1. tetragonal PtCoNi₆ (#123): PBE density 10.87 g/cm³, mean distance to the nearest neighbour 2.493 Å, lattice constant a 3.600 Å, lattice constant c 7.145 Å, mean distance from the Pt site to its 12 nearest neighbours 2.580 Å
2. RbLiTa2O6 (Fm-3m), at 7.5 GPa: PBEsol lattice constant a 7.875 Å, density 7.484 g/cm³, mean distance to the nearest neighbour 2.132 Å, shortest distance from Li to its first shell of neighbours 2.784 Å, longest distance from Li to its first shell of neighbours 2.784 Å, change in volume -3.332 %
3. Ti2Si3C5 (P3m1), at 8 GPa: PBE mean electron effective mass 0.68 m_e
4. TiZr4N5 (Immm): SevenNet-0 (machine-learned potential) formation energy -1.70 eV/atom
5. trigonal YSc₃Al₂N₆ (#156), P3m1 order with 8% unlike pairs: PET-OMAD-S (machine-learned potential) formation energy -1.71 eV/atom
6. trigonal InAl₂Bi₃ (#156): PET-OMat-S (machine-learned potential) volume 35.8 Å³/atom
7. AlB2-type MoB₂: PET-OMat-S (machine-learned potential) volume 8.8 Å³/atom; vs experiment: volume 8.36 Å³/atom (diffraction)
8. monoclinic Sn₃GeSi₂N₈ (#6), -2% uniaxial strain along [001]: PBEsol+D3 (remark: doubtful) hole mass (harmonic mean over directions) 4.629 m_e
9. orthorhombic Zn₅Se₄Te (#44): optB88-vdW transverse speed of sound in a polycrystal 2.180 km/s, elastic Debye temperature 248.2 K
10. hexagonal Al₂NP (#187): LDA hole mass (harmonic mean over directions) 1.162 m_e
11. monoclinic BiSb₃SeTe₅ (#8): r2SCAN+D3(BJ) lattice constant a 7.386 Å, lattice constant b 4.265 Å, lattice constant c 20.64 Å, density 6.643 g/cm³, mean distance to the nearest neighbour 3.021 Å, β of the conventional cell 96.86 °
12. Sn4SiGe3 (Cm): PW91 volume 29.6 Å³/atom